First-principles data

- Mg2Zn3O5 (R-3m), +1% uniaxial strain along [11-20]: rigid-ion Morse (force field) V/N 9.3 Å³/atom
- GeZr2O6 (Immm): SevenNet-l3i5 (machine-learned potential) V/N 10.8 Å³/atom
- Li2FCl (P4/mmm): GGA-PBEsol V/N 12.7 Å³/atom
- W3Mn3Pt2 (P-6m2): PET-OMat-S (machine-learned potential) V/N 14.0 Å³/atom
- alpha-B2O3: GGA-PBEsol V/N 9.1 Å³/atom [measured: volume 9.05 Å³/atom (diffraction)]
- Ta3Si5 (P4/mmm), under 15 GPa: r2SCAN meta-GGA V/N 13.8 Å³/atom
- InGa3As2Sb2 (P3m1), +2.4% biaxial strain in the (0001) plane: PET-MAD-S 1.6 (machine-learned potential) V/N 28.3 Å³/atom
- Zn3Al2Ge3N8 (Pm), uniaxially strained by -1.6% along [100]: MACE-MPA-0 (machine-learned potential) V/N 12.2 Å³/atom
- InZnSiN3 (Cc): r2SCAN meta-GGA V/N 11.8 Å³/atom
- CsIn4Se3 (P4/mmm): PET-OMAD-S (machine-learned potential) V/N 33.1 Å³/atom
- Ru4PdNi3Si4 (Pm), uniaxially strained by -1% along [010]: PET-OMat-S (machine-learned potential) V/N 12.6 Å³/atom
- VWO5 (I4mm): PET-MAD-S 1.6 (machine-learned potential) V/N 16.5 Å³/atom
- Zr5CN4 (C2/m), biaxial ε∥ = +1%, (100) plane: GGA-PBEsol V/N 12.2 Å³/atom
- A15 V3Ga (Pm-3n), at 8 GPa: GGA-PBE V/N 13.1 Å³/atom
- R-Nb2O5 (C2/m): PET-OMAD-S (machine-learned potential) V/N 13.9 Å³/atom [measured: volume 14.64 Å³/atom (diffraction)]
- Pd2TeSeS2 (Pc), +2.4% uniaxial strain along [001]: r2SCAN meta-GGA V/N 23.6 Å³/atom
- α-rhombohedral B, uniaxially strained by +0.75% along [1-100]: CHGNet 0.3.0 (machine-learned potential) V/N 7.3 Å³/atom [measured: unstrained B (R-3m): volume 7.32 Å³/atom (diffraction)]
- epsilon-In2S3, biaxial ε∥ = +1%, (10-10) plane: rev-vdW-DF2 V/N 23.1 Å³/atom [measured: unstrained In2S3 (R-3c): volume 21.83 Å³/atom (diffraction)]
- In2GaAs3 (P3m1): GGA-PBE V/N 27.7 Å³/atom
- HfTi2CN2 (I4mm): GGA-PBE V/N 10.6 Å³/atom
- Pt2Te3 (R-3m), +3.6% uniaxial strain along [0001]: PBE+D3(BJ) V/N 23.8 Å³/atom [measured: unstrained Pt2Te3 (R-3m): volume 23.54 Å³/atom (diffraction)]
- MgSnN2 (P3m1): GGA-PBEsol V/N 14.1 Å³/atom
- SnS2 (Fd-3m): PBE+D3(BJ) V/N 23.1 Å³/atom
- BaPbTiSnO6 (P42/mmc), uniaxially strained by -1.6% along [001]: CHGNet 0.3.0 (machine-learned potential) V/N 13.5 Å³/atom